stannite Cu2HgSnSe4 / DFT-r2SCAN / volume 24.7 Å³ per atom [experiment: volume 24.25 Å³/atom (diffraction)]
Sr2SnO4 (space group Cmce) / DFT-r2SCAN / strongest infrared line 276 cm-1 / strongest infrared line's intensity 835 km/mol / total infrared intensity 4673 km/mol / highest polar longitudinal frequency 742 cm-1
Na3RuH7 (space group P42/mnm) / DFT-r2SCAN / mean on site force constant (Na) 39 N/m / mean on site force constant (Ru) 647 N/m / mean on site force constant (H) 87 N/m
LuY3O6 (space group C2, no. 5) / DFT-r2SCAN / electron Frohlich coupling 1.87 / electron polaron binding 139 meV / electron polaron mass 0.76 m_e / mean longitudinal polar phonon 72 meV